HfTa2Nb2 (C2/m); HSE06; volume 19 Å³ per atom
cesium dichloroiodate (CsICl2) (R-3m); r2SCAN+D4; volume 35 Å³ per atom; vs experimental value: volume = 35.27 Å³/atom (diffraction)
MgHfSiO5 (Cc); r2SCAN+D3(BJ)-ATM; volume 12 Å³ per atom
MgPd5 (Cmmm), under 4.5 GPa pressure; PET-OMat-S (machine-learned potential); volume 15 Å³ per atom
KMgBi (P4/nmm); PBEsol0; volume 33 Å³ per atom
Nb3Se2Te4 (P3m1), at 2 GPa; r2SCAN+rVV10+SOC; volume 25 Å³ per atom
IrNiCu (I4mm); HSE06; volume 12 Å³ per atom
calcium molybdenum oxide (CaMoO4) (P2_1/c); HSE06; volume 33 Å³ per atom; vs experimental value: CaMoO4 (I41/a): volume = 12.98 Å³/atom (diffraction)
Nb2CuC (R-3m); r2SCAN; volume 14 Å³ per atom
ordered Sn0.5Ge0.125Si0.375 (Pmm2); PET-OMat-S (machine-learned potential); volume 28 Å³ per atom
Zr2NbC2N (P-3m1); PET-OMAD-S (machine-learned potential); volume 12 Å³ per atom
In2GaPAs2 (Cm); SevenNet-l3i5+D3(BJ) (machine-learned potential); volume 26 Å³ per atom